Tersoff (force field) run on Si₇C (Pm), 5 GPa finished: volume per atom = 16.3 Å³/atom
r2SCAN run on Cs₂NbBr₄I₂ (I4/mmm) finished: E_form = -1.55 eV/atom
SevenNet-0 (machine-learned potential) run on BaNa₂GeSSe₃ (Cm), ε_biax = +2% in the (001) plane finished: volume per atom = 28.6 Å³/atom
MACE-MPA-0 (machine-learned potential) run on Pt-Ir-Ni-Al compound PtIrNi₂Al₄ (Pmm2) finished: Voigt–Reuss–Hill shear modulus = 52.16 GPa, E_VRH = 143.6 GPa, ν (Hill average) = 0.377, longitudinal wave speed cL in a polycrystal = 5.220 km/s, aggregate shear-wave velocity VS = 2.323 km/s, Debye temperature derived from elastic moduli = 330.6 K
HSE06+D3 run on C₂H₆Cl₅SeTa (Cmc2₁), ε_biax = +1% in the (001) plane finished: lattice parameter along the a axis = 8.250 angstrom, unit cell dimension b = 12.22 angstrom, lattice parameter c = 10.85 angstrom, volumetric mass density = 2.837 g/cm^3, mean nearest-neighbour distance = 1.633 angstrom, d_min(Cl–first shell) = 2.288 angstrom
PBEsol run on tantalum phosphide (TaP) (Cmcm) (remark: doubtful: two programs disagree under PBEsol) finished: extinction coefficient at 589 nm = 3.166
r2SCAN run on Mg-Ta-Ru compound MgTaRu₂ (Fm-3m) finished: elastic stiffness coefficient c44 = 94.21 GPa, ν (Hill average) = 0.304, longitudinal wave speed cL in a polycrystal = 5.542 km/s, aggregate shear-wave velocity VS = 2.943 km/s, Debye temperature derived from elastic moduli = 396.4 K
HSE06 run on zirconium niobium chromium nitride (Zr₂Nb₃CrN₆) (P3m1) (remark: doubtful: it includes the strain energy of another functional's geometry) finished: E_form = -1.21 eV/atom
HSE03 run on Pd2Ni (I4/mmm), spins alternating (101) planes finished: magnetic moment per atom = 0.00 μB per atom
PBEsol run on Sc3Mn2Ag (P4/mmm) finished: average DOS within approximately ±0.2 eV of the Fermi level = 1.141 states/eV per atom, DOS spin polarization near EF = -61.83 %, Voigt–Reuss–Hill shear modulus = 37.42 GPa, E_VRH = 98.20 GPa, elastic stiffness coefficient c11 = 134.3 GPa, elastic stiffness coefficient c12 = 65.03 GPa
EAM (force field) run on W-Cu-Pt-Pd compound W₂Cu₅Pt₇Pd₂ (I-42m) (remark: without LO-TO splitting) finished: highest optical phonon frequency at Γ = 216 cm-1
SOGGA11-X run on Li2ZnSnS4 (P-42c) finished: calculated energy gap = 5.14 eV; vs experiment: Li2ZnSnS4 (Pc): band gap = 2.87 eV (powder, diffuse reflectance)
HSE06 run on Rb₂GeClBr₅ (I4mm), ε_biax = +1.6% in the (001) plane (remark: doubtful) finished: directionally averaged hole effective mass (harmonic mean) = 1.396 mₑ
HSE12 run on titanium tantalum molybdenum carbide (Ti₂TaMoC₃) (P1) finished: average DOS within approximately ±0.4 eV of the Fermi level = 0.256 states/eV per atom
HSE06 run on Ni-Cu-Sn compound Ni₅Cu₂Sn (I4/mmm) finished: E_form = 0.00 eV/atom
r2SCAN run on manganese aluminum germanide (Mn₃Al₂Ge) (Cmmm) finished: average DOS within approximately ±0.2 eV of the Fermi level = 0.428 states/eV per atom, DOS spin polarization near EF = -24.16 %, max. atomic spin moment ms = 2.830 Bohr magnetons, μ_orb of the most magnetic element = 0.017 Bohr magnetons
PET-OMat-S (machine-learned potential) run on cobalt platinum nickel silicide (CoPtNiSi₃) (Pmm2), [100] axis strained uniaxially by -2.4% (remark: doubtful: it relaxed to a cell whose proportions differ from the given one's by over 8%) finished: E_strain = 0.160 meV atom⁻¹, axial stress under uniaxial loading (tensile positive) = -0.208 GPa
PBEsol+D3 run on barium carbide (Ba₂C₃) (Pnnm) finished: directionally averaged hole effective mass (harmonic mean) = 0.904 mₑ
r2SCAN run on Ni5AgP (P4/mmm) finished: volume per atom = 11.9 Å³/atom
r2SCAN run on HgGa₄As₄S (R3m), ε_biax = +1.2% in the (10-10) plane finished: calculated energy gap = 0.46 eV
rSCAN run on barium zinc tungsten oxide (Ba₂ZnWO₆) (Fm-3m) (remark: doubtful: it includes the strain energy of another functional's geometry) finished: E_form = -2.72 eV/atom
r2SCAN run on Mg-Y compound MgY₂ (I4/mmm) finished: bulk elastic modulus = 41 GPa
HSE06 run on yttrium niobium oxide (Y₃NbO₇) (Pnma), lattice fixed to that of La₃NbO₇ finished: calculated min. direct gap = 4.455 eV
AM05 run on calcium magnesium nitride (Ca₆Mg₂N) (Fm-3m) finished: average DOS within approximately ±0.2 eV of the Fermi level = 0.882 states/eV per atom
HSE06 run on Zr6RuSi2 (P-62m) finished: volume per atom = 19.5 Å³/atom
r2SCAN run on manganese zinc indium nitride (MnZn₂InN) (P4/mmm), lattice fixed to that of MnCo₂InN finished: average DOS within approximately ±0.2 eV of the Fermi level = 0.275 states/eV per atom, DOS spin polarization near EF = 39.06 %, max. atomic spin moment ms = 3.180 Bohr magnetons
r2SCAN run on CsKRhF6 (P3m1), +4.5% shear strain between [0001] and [1-100] finished: max. atomic spin moment ms = 0.749 Bohr magnetons, E_strain = 1.189 meV atom⁻¹, stress in shear = 0.487 GPa
PET-OMat-S (machine-learned potential) run on GaAlB₂As₄ (Imm2) finished: volume per atom = 18.8 Å³/atom
SevenNet-l3i5 (machine-learned potential) run on tin titanium selenide (SnTiSe₄) (P-42c) finished: lowest ω_opt(Γ) (< 0 if imaginary) = 22.27 cm-1
HSE06 run on Rb2CsNbO4 (I-42m) finished: E_form = -2.24 eV/atom
MS-PBEl run on Ti-Cr-Al compound Ti₆Cr₅Al (Immm) finished: magnetic moment per atom = 0.59 μB per atom
MACE-MPA-0 (machine-learned potential) run on lanthanum silver gold oxide (La₆AgAuO₁₂) (C2/m), ε_biax = -4.5% in the (001) plane finished: E_strain = 49.46 meV atom⁻¹, direction-averaged in-plane stress σip (positive for tension) = -11.32 GPa